Crystal; Symmetry; System; Functional; Remark; Result; experimental value
C18H16N2O4; #2; -; rVV10; -; lowest optical phonon at the zone centre (negative if imaginary) 60.91 cm⁻¹; -
Hf2MoIn; P4/mmm; -; DFT-LDA; -; volume 19 Å³ per atom; -
Fe2Lu; #227; -; GGA-PBEsol; -; "density of states within about 0.2 eV of the Fermi level 0.870 states/eV per atom; spin polarisation near the Fermi level 19.61 %; largest spin moment on one atom 1.612 μB"; ordered moment = 1.7 μB (C15 cubic Laves, for Fe, neutron diffraction)
LaPtSbO6; P312; -; DFT-LDA; doubtful; hole mass (harmonic mean over directions) 2.377 m_e; -
Al2AuPd; #12; -; r²SCAN; -; volume 16 Å³ per atom; -
HfO3Sr; #63; -1% uniaxial strain parallel to [100]; GGA-PBEsol; -; mean electron effective mass 0.54 electron masses; -
AsBa2F2Mg2Sb; #99; -; PET-MAD-S 1.6 (machine-learned potential); -; lowest optical phonon at the zone centre (negative if imaginary) 62.39 cm⁻¹; -
Ag2Al3Ni; #156; -; MACE-MPA-0 (machine-learned potential); -; bulk modulus 90 GPa; -
Al6Co8GaIn; #69; -; GGA-PBEsol; -; formation energy -0.5 eV per atom; -
BrCdCl2Rb; #123; -; PET-OMAD-S+D3(BJ) (machine-learned potential); -; volume 28 Å³ per atom; -
Ag4Au5Pd; #10; -; r²SCAN; -; bulk modulus 135 GPa; -
Ge5SiSn6; #156; -; r²SCAN; -; "lattice constant a 4.301 Å; lattice constant c 21.44 Å; density 5.336 g/cm³; mean distance to the nearest neighbour 2.614 Å; shortest distance from Ge to its first shell of neighbours 2.495 Å; longest distance from Ge to its first shell of neighbours 2.660 Å"; -
Au6VZn; #123; -; WC; doubtful: it includes the strain energy of another functional's geometry; formation energy 0.0 eV per atom; -
CFe2RuZn; #123; +2.4% uniaxial strain parallel to [001]; MACE-MPA-0 (machine-learned potential); -; volume 12 Å³ per atom; -
Co2PtSnGe; Amm2; at 6 GPa; MS-PBEl; -; "density of states within about 0.4 eV of the Fermi level 0.530 states/eV per atom; largest spin moment on one atom 1.485 μB"; -
Al3AsIn4P6; #160; -; GGA-PBEsol; -; formation energy -0.3 eV per atom; -